With DFT (r2SCAN), we obtain for Cd₃LiNaO₄ [Cm, monoclinic] a V/N of 14.0 A^3/atom.
Calculations on MgCd2ZnS4 [Pm] with DFT (PBEsol) yield a polycrystalline shear wave velocity of 2.225 km s⁻¹ and a θ_D from elastic constants of 263.1 K.
With DFT (r2SCAN), we obtain for Zn₅BeS₆ [P3m1, trigonal] (remark: without LO-TO splitting) a maximum zone-center phonon frequency (no LO-TO splitting) of 590 cm-1.
Calculations on BeS [P4/nmm, tetragonal] with PET-OMAD-S+D3(BJ) (machine-learned potential) yield a V/N of 14.6 A^3/atom.
Calculations on InAl4P5 [I-4] with PBEsol+D3 yield an orientationally averaged effective hole mass (harmonic average) of 0.322 m_0.
With LDA (VWN), we obtain for GaP [P4₂/mnm, tetragonal] a calculated band gap of 0.98 eV. Measurements on GaP (F-43m) find a band gap of 2.25 eV (p-type).
Calculations on NiTe [R3̄m, rhombohedral] with rVV10 (remark: without LO-TO splitting) yield a maximum zone-center phonon frequency (no LO-TO splitting) of 228 cm-1.
With TPSS, we obtain for D019 AlTi₃ a formation enthalpy of -0.29 eV per atom. Measurements on it find a formation enthalpy of -100 kJ/mol.
With SevenNet-0 (machine-learned potential), we obtain for Ni₈La₂SiGe [Immm, orthorhombic] (remark: without LO-TO splitting) a maximum zone-center phonon frequency (no LO-TO splitting) of 317 cm-1.
With hybrid DFT (HSE06), we obtain for PbCdF₆ [R3̄, rhombohedral] a calculated band gap of 4.28 eV.
With DD-RSH-CAM, we obtain for Zn2GeSiN4 [I-4] a calculated band gap of 4.70 eV.
Calculations on Ti₂Se [P6₃/mmc, hexagonal] ((0001) biaxial strain, ε = -3.6%) with SevenNet-l3i5 (machine-learned potential) yield a V/N of 16.9 A^3/atom. Experiment gives unstrained Ti2Se (Pnnm) a volume of 16.46 Å³/atom (diffraction).